DFT results

As measured, TiAg (P4/mmm) has a volume of 17.17 Å³/atom (diffraction). At the PBE level, gamma-CuTi-type TiAg shows a volume of 17.5 Å³ per atom.